First-principles data

compound; symmetry; method; calculated least direct gap [eV]; measured
SiP2; P-421m; DFT (r2SCAN); 1.71; SiP2 (orthorhombic layered, Pnma): smallest direct gap 2.26 eV (polarisation-resolved reflectance contrast)